trigonal AlGaNP (P3m1) | GGA-PBE | VRH shear modulus G: 61.36 GPa | Young's modulus E in the Hill approximation: 154.9 GPa | C11: 190.7 GPa | C12: 69.86 GPa | C13: 56.06 GPa | C33: 234.9 GPa
WZ gallium(III) arsenide | PW91 | mean atomic volume: 23.9 Å3/atom [lab value: GaAs (F-43m): volume 22.59 Å³/atom (diffraction)]
hexagonal GaKSiO₄ (P6₃) | GGA-PBEsol | ΔEf: -2.42 eV per atom
monoclinic Ge₄Si₃C (Cm) | r²SCAN | lattice parameter along the a axis: 13.82 angstrom | b: 3.757 angstrom | unit cell dimension c: 6.462 angstrom | crystallographic density Dx: 4.300 g cm⁻³ | average nearest-neighbour interatomic distance: 2.181 angstrom | cell angle beta (conventional cell): 117.1 degrees
SnO2 (C2), +1% biaxial strain in the (001) plane | PET-OMAD-S (machine-learned potential) | mean atomic volume: 26.9 Å3/atom [lab value: unstrained SnO2 (P42/mnm): volume 11.92 Å³/atom (diffraction)]
tetragonal Ni₅PdFeMn (P4/mmm), -2.25% biaxial strain parallel to (001) | DFT-LDA | DOS within ~0.2 eV of EF: 0.868 states/eV per atom | spin polarization around the Fermi energy: -23.70 % | largest local magnetic moment (spin contribution): 2.921 μB
tetragonal Ti₂CaSrO₆ (I-42m), +0.8% biaxial strain parallel to (001) | GGA-PBEsol | lattice parameter along the a axis: 5.456 angstrom | unit cell dimension c: 7.773 angstrom | crystallographic density Dx: 4.585 g cm⁻³ | average nearest-neighbour interatomic distance: 2.063 angstrom | minimum first-shell distance around O: 1.943 angstrom | maximum first-shell O–neighbour separation r_max: 1.961 angstrom
Fe7O8 (R-3m) | GGA-PBEsol | mean atomic volume: 9.8 Å3/atom